{"compound": "monoclinic Y₃Co₂Ga₄", "space_group": "C2/m, monoclinic", "method": "DFT (r2SCAN)", "dNN(Co–Ga) [Å]": 2.39, "dNN(Y–Co) [Å]": 2.97, "dNN(Y–Ga) [Å]": 3.00}
{"compound": "B2 ScPt", "space_group": "Pm-3m, cubic", "method": "DFT (r2SCAN)", "cell volume per atom [A^3/atom]": 18, "observed": "volume = 17.45 Å³/atom (diffraction)"}
{"compound": "D023 MgAg₃", "space_group": "I4/mmm, tetragonal", "method": "DFT (r2SCAN)", "unscreened Drude plasma frequency ħω_p [eV]": 7.56, "lowest unscreened intraband plasma energy over electric-field directions [eV]": 6.29, "ħω of the lowest plasmon [eV]": 7.37, "−ε1/ε2 at 633 nm": 8.2, "absorptance averaged over the solar spectrum in the opaque limit [%]": 13, "visible transmittance T_vis at a film thickness of 10 nm [%]": 58}
{"compound": "monoclinic AgBSe₂", "space_group": "C2/c, monoclinic", "method": "hybrid DFT (HSE06)", "calculated E_gap [eV]": 1.9}
{"compound": "monoclinic Na₃WN₃", "space_group": "Cc, monoclinic", "method": "DFT (r2SCAN)", "effective mass of holes at 10° to the ab-plane normal [m₀]": 2.5, "effective mass of holes at 10° to the a-axis [m₀]": 11, "mh* (∥ b) [m₀]": 14}
{"compound": "tetragonal YCu₂GaGe", "space_group": "P4/nmm, tetragonal", "method": "DFT (r2SCAN)", "electric field gradient Vzz at Y [×10²¹ V/m²]": 3.73, "asymmetry parameter η of the Y EFG tensor": 0.00, "electric field gradient Vzz at Ga [×10²¹ V/m²]": -4.68, "asymmetry parameter η of the Ga EFG tensor": 0.00, "magnitude of CQ(Ga) [MHz]": 19.4, "highest pure quadrupole resonance frequency of gallium [MHz]": 9.68}
{"compound": "tetragonal ZrSnSb", "space_group": "P4/nmm, tetragonal", "method": "DFT (r2SCAN)", "smallest tin–tin separation d_min [Å]": 2.85, "dNN(Zr–Sb) [Å]": 3.03}
{"compound": "KInMo2O8", "space_group": "Pnma", "method": "DFT (r2SCAN)", "electric field gradient Vzz at K [×10²¹ V/m²]": -1.00, "asymmetry parameter η of the K EFG tensor": 0.59, "magnitude of CQ(K) [MHz]": 1.46, "highest pure quadrupole resonance frequency of potassium [MHz]": 0.773, "electric field gradient Vzz at In [×10²¹ V/m²]": -2.23, "asymmetry parameter η of the In EFG tensor": 0.33}
{"compound": "tetragonal NiAl₈", "space_group": "I4/mmm, tetragonal", "method": "DFT (r2SCAN)", "σ_abs/V for a small spherical nanoparticle in water at λ = 400–700 nm [μm²/μm³]": 6.7, "σ_abs/V for a small spherical nanoparticle in water at λ = 700–1350 nm [μm²/μm³]": 1.5}
{"compound": "Ti₂AlN MAX phase", "method": "DFT (r2SCAN)", "interband imaginary permittivity ε″ at 0.5 eV": 23, "interband imaginary permittivity ε″ at 0.75 eV": 25, "interband imaginary permittivity ε″ at 1 eV": 27, "interband imaginary permittivity ε″ at 1.25 eV": 28, "interband imaginary permittivity ε″ at 1.5 eV": 22, "interband imaginary permittivity ε″ at 2 eV": 14}
{"compound": "BaZrS3", "space_group": "C2/m", "method": "r2SCAN+rVV10 shifted to the HSE06 gap", "calculated onset–gap separation (E_onset − E_gap) [eV]": 0.04, "direct absorption edge (α = 10 μm⁻¹) [eV]": 1.83, "theoretical maximum power conversion efficiency of a 0.5 μm thick solar cell from direct absorption [%]": 28.3}
{"compound": "orthorhombic Sr₂IrPtAl₄", "space_group": "Amm2, orthorhombic", "method": "DFT (r2SCAN)", "perceptual lightness L*": 76, "a* value": 3, "b*": 14, "chroma C*": 14}
{"compound": "hexagonal Ba₅Ga₆", "space_group": "P6₃/mcm, hexagonal", "method": "hybrid DFT (HSE06)", "calculated E_gap [eV]": 0.0}
{"compound": "tetragonal Ba₃ZrRuO₇", "space_group": "I4mm, tetragonal", "method": "hybrid DFT (HSE06)", "calculated E_gap [eV]": 0.8}
{"compound": "NiZnSb2", "space_group": "P-3m1", "system": "121Sb Mössbauer spectrum", "method": "DFT (r2SCAN)", "Sb Mössbauer isomer shift with respect to InSb [mm/s]": -1.21, "quadrupole coupling eQV_zz at the Sb site [mm/s]": -1.15, "electric field gradient Vzz at Sb [×10²¹ V/m²]": 2.63, "asymmetry parameter η of the Sb EFG tensor": 0.00}
{"compound": "Cr2SeSBr2", "space_group": "Pmm2", "method": "r2SCAN+rVV10", "cell volume per atom [A^3/atom]": 23}
{"compound": "thiospinel Ni₂CoS₄", "method": "DFT (r2SCAN)", "incompressibility [GPa]": 88}
{"compound": "cubic TaWCr₂", "space_group": "Fm-3m, cubic", "method": "DFT (r2SCAN)", "cell volume per atom [A^3/atom]": 14}
{"compound": "YSc2CuAl3Ge2", "space_group": "Amm2", "method": "DFT (r2SCAN)", "orbital-resolved DOS at EF for Y 4d (eV⁻¹ per Y atom)": 0.58, "orbital-resolved DOS at EF for Sc 3d (eV⁻¹ per Sc atom)": 0.74, "orbital-resolved DOS at EF for Cu 3d (eV⁻¹ per Cu atom)": 0.14, "orbital-resolved DOS at EF for Al 3p (eV⁻¹ per Al atom)": 0.21, "orbital-resolved DOS at EF for Ge 4s (eV⁻¹ per Ge atom)": 0.021, "orbital-resolved DOS at EF for Ge 4p (eV⁻¹ per Ge atom)": 0.23}
{"compound": "rhombohedral CaPt₄Ga₂Al", "space_group": "R-3m, rhombohedral", "method": "DFT (r2SCAN)", "orbital-resolved DOS at EF for Ca 3d (eV⁻¹ per Ca atom)": 0.41, "orbital-resolved DOS at EF for Pt 5d (eV⁻¹ per Pt atom)": 0.21, "orbital-resolved DOS at EF for Ga 4s (eV⁻¹ per Ga atom)": 0.056, "orbital-resolved DOS at EF for Ga 4p (eV⁻¹ per Ga atom)": 0.31, "orbital-resolved DOS at EF for Al 3p (eV⁻¹ per Al atom)": 0.21}
{"compound": "orthorhombic indium(I) selenide", "space_group": "Cmcm, orthorhombic", "method": "r2SCAN+rVV10", "perceptual lightness L*": 79, "a* value": -1, "b*": 1, "chroma C*": 1}
{"compound": "orthorhombic Sr₄MnTiO₈", "space_group": "Cmmm, orthorhombic", "method": "r2SCAN+U shifted to the HSE06 gap", "direct absorption edge (α = 1 μm⁻¹) [eV]": 3.51, "calculated onset–gap separation (E_onset − E_gap) [eV]": 0.24, "direct absorption edge (α = 10 μm⁻¹) [eV]": 4.05, "linear absorption coefficient (direct transitions, 589 nm) [per μm]": 0.00, "theoretical maximum power conversion efficiency of a 0.5 μm thick solar cell from direct absorption [%]": 1.2}
{"compound": "monoclinic Ca₂Au₃Zn", "space_group": "Cm, monoclinic", "method": "DFT (r2SCAN)", "total DOS at the Fermi energy calculated with SOC [per eV per atom]": 0.44}
{"compound": "triclinic RhP₃O₉", "space_group": "P-1, triclinic", "method": "r2SCAN shifted to the HSE06 gap", "static refractive index n(0)": 1.66, "ε_inf": 2.76, "refractive index at 589 nm": 1.68, "birefringence in the long-wavelength limit": 0.077, "Δn at 589 nm": 0.088, "reciprocal dispersive power": 39}